PBE0 run on cesium metavanadate (CsVO3) (space group No. 57) (remark: it relaxed far from the starting structure) finished: volume = 22 Å³ per atom; vs measured: volume = 19.11 Å³/atom (diffraction)